First-principles data

| Crystal | Symmetry | Theory | Result | lab value |
|---|---|---|---|---|
| Al2InRbCl8 | R-3 | r²SCAN+rVV10 shifted to the HSE06 gap | ordinary refractive index at 589 nm 1.75; index of refraction along c at a wavelength of 589 nm 1.74 | - |
| C3H4KN3OS3 | P-1 | r²SCAN+rVV10 shifted to the HSE06 gap | 589 nm refractive index along an indicatrix axis inclined at 26° to a 1.68; n(589 nm, E nearly ⊥ ac) 2.18; RI at 589 nm (34° from the c axis) 2.35 | - |
| YPbCsI6 | P312 | r²SCAN+rVV10 shifted to the HSE06 gap | ordinary refractive index at 589 nm 2.12; index of refraction along c at a wavelength of 589 nm 2.07 | - |
| Sc2O2S | Fddd | r²SCAN shifted to the HSE06 gap | n (E ∥ a, λ = 589 nm) 2.39; refractive index at 589 nm for light polarized along b 2.46; index of refraction along c at a wavelength of 589 nm 2.53 | - |
| EuFrBr3 | Cmcm | r²SCAN+rVV10 shifted to the HSE06 gap | n (E ∥ a, λ = 589 nm) 1.80; refractive index at 589 nm for light polarized along b 1.75; index of refraction along c at a wavelength of 589 nm 1.78 | - |
| Fe2Sr2O5 | Ima2 | r²SCAN+U shifted to the HSE06 gap | n (E ∥ a, λ = 589 nm) 2.15; refractive index at 589 nm for light polarized along b 2.10; index of refraction along c at a wavelength of 589 nm 2.10 | - |
| VTiO4 | P1 | r²SCAN+U shifted to the HSE06 gap | RI at 589 nm (38° from the c axis) 2.33; RI at 589 nm (61° from the c axis) 2.58; index of refraction at 589 nm along a principal axis tilted 28° from b 2.66 | - |
| (PCl4)(Cl3) | P-421m | r²SCAN+rVV10 shifted to the HSE06 gap | ordinary refractive index at 589 nm 1.99; index of refraction along c at a wavelength of 589 nm 1.83 | - |
| TlGaSiF6 | P3m1 | r²SCAN shifted to the HSE06 gap with spin–orbit coupling | ordinary refractive index at 589 nm 1.71; index of refraction along c at a wavelength of 589 nm 1.69 | - |
| C10H6N2O4 | C2/c | r²SCAN+rVV10 shifted to the HSE06 gap | RI at 589 nm (14° from the c axis) 1.63; 589 nm refractive index along an indicatrix axis inclined at 32° to a 2.03; refractive index at 589 nm for light polarized along b 2.12 | - |
| HfDy2S5 | Pnma | r²SCAN shifted to the HSE06 gap | n (E ∥ a, λ = 589 nm) 2.97; refractive index at 589 nm for light polarized along b 3.03; index of refraction along c at a wavelength of 589 nm 2.97 | - |
| NaLiRuCl6 | P-31c | r²SCAN shifted to the HSE06 gap | ordinary refractive index at 589 nm 1.91; index of refraction along c at a wavelength of 589 nm 1.89 | - |
| LaCaSrSbO6 | Pc | r²SCAN shifted to the HSE06 gap | refractive index approximately perpendicular to (001) at a wavelength of 589 nm 1.91; refractive index at 589 nm for light polarized along b 1.93; 589 nm refractive index along an indicatrix axis inclined at 8° to a 1.93 | - |
| Cu3Nb2O8 | P-1 | r²SCAN shifted to the HSE06 gap | 589 nm refractive index along an indicatrix axis inclined at 49° to a 1.98; RI at 589 nm (37° from the c axis) 2.11; 589 nm refractive index along an indicatrix axis inclined at 46° to a 2.22 | - |
| C12H10Dy2O16 | P-1 | r²SCAN+rVV10 shifted to the HSE06 gap | 589 nm refractive index along an indicatrix axis inclined at 37° to a 1.63; RI at 589 nm (20° from the c axis) 1.79; index of refraction at 589 nm along a principal axis tilted 43° from b 1.85 | - |
| NiV2(PO4)3 | P-1 | r²SCAN+U shifted to the HSE06 gap | RI at 589 nm (19° from the c axis) 0.80; refractive index n for 589 nm light polarised nearly normal to the b–c plane 1.48; index of refraction at 589 nm along a principal axis tilted 47° from b 1.66 | - |
| SrN2I2 | C2/m | r²SCAN+rVV10 shifted to the HSE06 gap | RI at 589 nm (5° from the c axis) 1.72; refractive index at 589 nm for light polarized along b 1.75; refractive index n for 589 nm light polarised nearly normal to the b–c plane 1.80 | - |
| Mn5MgO9F | P1 | r²SCAN+U shifted to the HSE06 gap | n(589 nm, E nearly ⊥ ac) 1.94; RI at 589 nm (34° from the c axis) 2.28; 589 nm refractive index along an indicatrix axis inclined at 17° to a 2.40 | - |
| K2La2IrO7 | R-3c | r²SCAN shifted to the HSE06 gap | ordinary refractive index at 589 nm 2.55; index of refraction along c at a wavelength of 589 nm 2.34 | - |
| NbTa3Li4O12 | R3 | r²SCAN shifted to the HSE06 gap | ordinary refractive index at 589 nm 2.17; index of refraction along c at a wavelength of 589 nm 2.13 | - |
| Sb2Se3 | Fdd2 | r²SCAN+rVV10 shifted to the HSE06 gap | n (E ∥ a, λ = 589 nm) 4.44; refractive index at 589 nm for light polarized along b 2.97; index of refraction along c at a wavelength of 589 nm 4.25 | Sb2Se3 (Pnma): refractive index 4.05 (at 1550 nm, crystalline state, ellipsometry) |
| Rb2Be3S4 | Ibam | r²SCAN shifted to the HSE06 gap | n (E ∥ a, λ = 589 nm) 2.09; refractive index at 589 nm for light polarized along b 2.09; index of refraction along c at a wavelength of 589 nm 2.05 | - |
| K2ThI4Br2 | C2/m | r²SCAN+rVV10 shifted to the HSE06 gap | 589 nm refractive index along an indicatrix axis inclined at 24° to a 1.94; RI at 589 nm (12° from the c axis) 2.02; refractive index at 589 nm for light polarized along b 2.02 | - |
| LiAs | P2_1/c | r²SCAN shifted to the HSE06 gap | refractive index approximately perpendicular to (001) at a wavelength of 589 nm 3.90; refractive index at 589 nm for light polarized along b 4.15; 589 nm refractive index along an indicatrix axis inclined at 9° to a 4.48 | - |
| KSbClF3 | Pbca | r²SCAN shifted to the HSE06 gap | n (E ∥ a, λ = 589 nm) 1.74; refractive index at 589 nm for light polarized along b 1.74; index of refraction along c at a wavelength of 589 nm 1.69 | - |
| ScAgBaTe2Se | Cmcm | r²SCAN+rVV10 shifted to the HSE06 gap | n (E ∥ a, λ = 589 nm) 3.33; refractive index at 589 nm for light polarized along b 3.27; index of refraction along c at a wavelength of 589 nm 3.35 | - |
| C15H13Cl3N3NdO | P-1 | r²SCAN+rVV10 shifted to the HSE06 gap | index of refraction at 589 nm along a principal axis tilted 13° from b 1.65; RI at 589 nm (34° from the c axis) 2.03; 589 nm refractive index along an indicatrix axis inclined at 22° to a 2.14 | - |
| Na5GeAs3 | P21/c | r²SCAN shifted to the HSE06 gap | refractive index at 589 nm for light polarized along b 3.13; RI at 589 nm (55° from the c axis) 3.25; 589 nm refractive index along an indicatrix axis inclined at 24° to a 3.66 | - |
| Ta2O14S3 | Pna2_1 | r²SCAN shifted to the HSE06 gap | n (E ∥ a, λ = 589 nm) 1.73; refractive index at 589 nm for light polarized along b 1.71; index of refraction along c at a wavelength of 589 nm 1.83 | - |
| Ag2SrBaAs2 | P-3m1 | r²SCAN+rVV10 shifted to the HSE06 gap | ordinary refractive index at 589 nm 4.23; index of refraction along c at a wavelength of 589 nm 3.99 | - |
| Al2Sr3O6 | I4/mmm | r²SCAN shifted to the HSE06 gap | ordinary refractive index at 589 nm 1.82; index of refraction along c at a wavelength of 589 nm 1.84 | Al2Sr3O6 (phase not stated): refractive index 1.728 (at 589 nm); Al2Sr3O6 (Pa-3): refractive index 1.728 (powder, at 589 nm, grain immersion) |
| Rh5RbS8 | C2/m | r²SCAN shifted to the HSE06 gap | RI at 589 nm (27° from the c axis) 4.30; 589 nm refractive index along an indicatrix axis inclined at 43° to a 4.67; refractive index at 589 nm for light polarized along b 5.51 | - |